First-principles data

Ba4Zr3TiO12 (P4/mmm, No. 123), at 2 GPa | rigid-ion Morse (force field) | volume 14.2 Å³/atom
Al2Te3 (I4_1md, No. 109) | HSE | volume 35.9 Å³/atom
Cd2Pb2SSe2Te (Amm2, No. 38) | vdW-DF-C09 | volume 31.8 Å³/atom
alpha-PbO (P4/nmm, No. 129) | rev-vdW-DF2 | volume 20.5 Å³/atom; vs experiment: volume 19.67 Å³/atom (182 K, diffraction)